## Mg2Be2Se3Te (R3m), ε = +2% along [1-100], all other strain components zero
DFT (LDA) results
computed smallest direct gap: 0.990 eV

## Ba3Bi2O5Se (P4/mmm)
GW (G0W0@HSE06) results
computed smallest direct gap: 1.266 eV

## Al5As2Sb3 (Imm2)
DFT-r2SCAN results
computed smallest direct gap: 1.104 eV

## PNO (I212121), +2% biaxial strain in the (010) plane
DFT-PBEsol results
computed smallest direct gap: 5.187 eV

## ZnMg3S2Te2 (Pmm2)
SOGGA11-X results
computed smallest direct gap: 4.522 eV

## Al4GaN5 (Immm), -3.6% biaxial strain in the (001) plane, other dimensions held
DFT-HSE06 results
computed smallest direct gap: 4.845 eV

## ScInAlN3 (P3m1), +2% biaxial strain in the (0001) plane
r²SCAN+rVV10 results
computed smallest direct gap: 2.730 eV

## SiTe (Cmc21), (010) in-plane biaxial strain of -3%
evGW@r²SCAN results
computed smallest direct gap: 1.090 eV

## Hg3Mg2SeTe4 (R3m)
r²SCANh results
computed smallest direct gap: 0.476 eV

## CaTe (P63/mmc)
r²SCAN-L results
computed smallest direct gap: 2.244 eV

## Ba2ZrGeO6 (P4/mmm), on the lattice of Ba2ZrSnO6
DFT-HSE06 results
computed smallest direct gap: 3.039 eV

## SrCaNBr (R-3m)
SCAN+rVV10 results
computed smallest direct gap: 2.430 eV

## GaSc2Y3N6 (C2/m), cell parameters taken from Y3Sc2InN6
DFT-PBEsol results
computed smallest direct gap: 0.522 eV

## CdMgS2 (P-4m2), (001) in-plane biaxial strain of -1.2%
DFT-HSE06 results
computed smallest direct gap: 3.013 eV

## Sr4SbCl5 (Immm), on the lattice of Ba4SbCl5
BLYP results
computed smallest direct gap: 1.761 eV

## Bi4O7 (P-1), (001) in-plane biaxial strain of +2%, no out-of-plane cell relaxation
GW (G0W0@r²SCAN) results
computed smallest direct gap: 2.578 eV
observed: unstrained Bi4O7 (P-1): band gap 1.82 eV (powder, UV-vis diffuse reflectance)

## NaC (Immm)
GLLB-SC results
computed smallest direct gap: 6.506 eV

## Cd3Ba3SbAs2H3 (R3), cell parameters taken from Ba3Mg3SbAs2H3
PBEsol+D3(BJ) results
remark: doubtful: it relaxed to a cell whose proportions differ from the given one's by over 8%
computed smallest direct gap: 0.988 eV

## GeSi5N8 (F-43m), -0.8% axial strain in the [111] direction
r²SCAN+D3(BJ)-ATM results
computed smallest direct gap: 4.055 eV

## Sn2HgZnO6 (R3), cell parameters taken from ZnHgPb2O6
QSGW results
computed smallest direct gap: 2.001 eV

## GeSi5 (Imm2)
DFT-HSE06 results
computed smallest direct gap: 1.666 eV

## Y2SeH4 (R-3m), cell parameters taken from Y2SH4
HSEsol results
computed smallest direct gap: 2.012 eV

## InAl3SbAs3 (Pm)
HSEsol results
computed smallest direct gap: 1.280 eV

## Pb3SSe2 (C2/c)
DFT-HSE06 results
computed smallest direct gap: 0.819 eV